| Compound | Space group | System | Method | Remark | Result | expt. |
|---|---|---|---|---|---|---|
| C3S2 | Cmce | +1.5% shear strain between [100] and [010] | HSE06+D3 | - | computed smallest direct gap 2.912 eV; energy relative to the unstrained cell 0.034 meV/atom; shear stress 0.026 GPa | - |
| V2Pt3 | Immm | at 1.5 GPa | r2SCAN meta-GGA | - | density of states within about 0.2 eV of the Fermi level 0.788 states/eV per atom | - |
| Y₃NiZn₂Al₃ | P-62m, no. 189 | +1% uniaxial strain along [0001] | DFT-LDA | - | density of states within about 0.2 eV of the Fermi level 0.726 states/eV per atom | - |
| C₆H₁₆Cu₂N₂O₁₂ | P-1, no. 2 | - | r²SCAN+D3(BJ) | - | volume 8.9 Å³ per atom | volume = 9.22 Å³/atom (293 K, diffraction) |
| Li₂GeTe₃ | Imm2, no. 44 | - | GGA-PBEsol | - | energy of formation -0.46 eV per atom | - |
| V₄C₂AsSe | P-6m2, no. 187 | - | r2SCAN meta-GGA | - | density 6.618 g/cm³; mean distance to the nearest neighbour 2.190 Å; lattice constant a 3.143 Å; lattice constant c 11.20 Å; mean distance from the V site to its 3 nearest neighbours 2.070 Å | - |
| Ta₂VS₂Se₄ | P3m1, no. 156 | - | GGA-PBEsol | - | density of states within about 0.2 eV of the Fermi level 0.728 states/eV per atom; spin polarisation near the Fermi level -16.99 %; largest spin moment on one atom 0.710 μB | - |
| Si2H2Cl4 | P21/c | at 3 GPa | SevenNet-0+D3(BJ) (machine-learned potential) | - | volume 18.4 Å³ per atom | - |
| C28H16N2 | C2/c | at 1.5 GPa | HSE06+D3 | - | lattice constant a 10.52 Å; lattice constant b 23.67 Å; lattice constant c 6.999 Å; density 1.469 g/cm³; mean distance to the nearest neighbour 1.159 Å; shortest distance from C to its first shell of neighbours 1.078 Å | C28H16N2 (C2/c): a = 11.053, b = 23.965, c = 7.263 Å (190 K, on the paper's own axes) |
| C₃₄H₂₂S₄ | C2/m, no. 12 | - | HSE06+D3(BJ) | - | computed smallest direct gap 1.242 eV | - |
| Li₂MnSiSe₄ | I-42m, no. 121 | - | GGA-PBEsol | doubtful | lattice constant c 11.60 Å | - |
| Mn2Mo3Pt2Ni3 | P4/mmm | -2% biaxial strain in the (110) plane | GGA-PBEsol | - | density of states within about 0.2 eV of the Fermi level 0.898 states/eV per atom; spin polarisation near the Fermi level -7.74 %; energy relative to the unstrained cell 10.38 meV/atom; mean in-plane stress, positive in tension -6.514 GPa | - |
| PbSi5Ge6 | P3m1 | at 0.5 GPa | GGA-PBEsol | - | density of states within about 0.4 eV of the Fermi level 0.170 states/eV per atom | - |
| Pt₃BiSb₂ | Cmcm, no. 63 | - | r2SCAN meta-GGA | - | computed band gap 0.00 eV | - |
| Mg₂MnGa₃ | R-3m, no. 166 | - | HSE06 hybrid DFT | - | density of states within about 0.4 eV of the Fermi level 0.269 states/eV per atom; largest spin moment on one atom 3.708 μB | - |
| Mn₃CoNi₁₂ | P4/mmm, no. 123 | - | r2SCAN meta-GGA | - | net moment 1.30 μB per atom | - |
| MgAg₅Al₄ | P4/mmm, no. 123 | - | SevenNet-0 (machine-learned potential) | - | elastic constant C11 60.60 GPa; elastic constant C12 84.21 GPa; elastic constant C13 71.70 GPa; elastic constant C33 111.2 GPa; elastic constant C44 10.87 GPa | - |
| ZrNi₄Sb | F-43m, no. 216 | - | SOGGA | - | density of states within about 0.2 eV of the Fermi level 0.634 states/eV per atom; spin polarisation near the Fermi level -32.68 %; largest spin moment on one atom 0.246 μB | - |
| ordered TaTe₁.₂₅S₀.₇₅ | Cm, no. 8 | - | rVV10 | - | density of states within about 0.4 eV of the Fermi level 0.684 states/eV per atom | - |
| AgMnSi | P4/nmm, no. 129 | - | r2SCAN meta-GGA | - | energy of formation 0.03 eV per atom | - |
| C₁₈H₄Cl₄N₄S₄ | P-1, no. 2 | - | TASK | - | computed band gap 1.42 eV | - |
| C₁₄H₄S₁₂ | P-1, no. 2 | at 6 GPa | HISS | - | computed smallest direct gap 1.846 eV | - |
| C₄H₅BrN₂O | P-1, no. 2 | - | TASK | - | computed smallest direct gap 4.723 eV | - |
| chalcopyrite-type CuPN₂ | - | +1.6% biaxial strain in the (100) plane | GGA-PBEsol | - | energy relative to the unstrained cell 4.326 meV/atom; mean in-plane stress, positive in tension 5.018 GPa | - |
| CuO | Cmce, no. 64 | -0.5% uniaxial strain along [100] | GGA-PBEsol | - | density of states within about 0.2 eV of the Fermi level 0.753 states/eV per atom; energy relative to the unstrained cell 0.141 meV/atom; uniaxial stress, positive in tension -1.079 GPa | - |
| Ba₂CaAs₂ | Cmc2₁, no. 36 | - | PET-OMat-S (machine-learned potential) | - | energy of formation -1.12 eV per atom | - |
| Fe₅Si₇ | I4mm, no. 107 | -1% biaxial strain in the (001) plane | r2SCAN meta-GGA | doubtful | energy relative to the unstrained cell 3.043 meV/atom; mean in-plane stress, positive in tension -3.971 GPa | - |
| YAu₄Ag₂ | I4/mmm, no. 139 | - | GGA-PBEsol | - | computed band gap 0.00 eV | - |
| C3H9ClSi | P21/m | at 8 GPa | DFT-LDA | - | hole mass (harmonic mean over directions) 1.267 m_e | - |
| Mg6TiS8 | Fm-3m | - | r2SCAN meta-GGA | - | mean electron mass 1.28 electron masses | - |
| fcc Ar | Fm-3m, no. 225 | at 4 GPa | HSE06+BSE | - | binding energy of the lowest direct exciton 1.541 eV; energy of the lowest bright exciton 9.331 eV; refractive index at 589 nm with excitons 1.557 | Ar (solid, Fm-3m) at ambient pressure: exciton binding energy = 2.08 eV (20 K, n = 1 exciton, including central cell correction, vacuum ultraviolet reflectance), refractive index = 1.291 (at 589 nm, 20 K) |
| δ-Al3Ni2 | P-3m1 | - | mBEEF | - | density of states within about 0.2 eV of the Fermi level 0.257 states/eV per atom | - |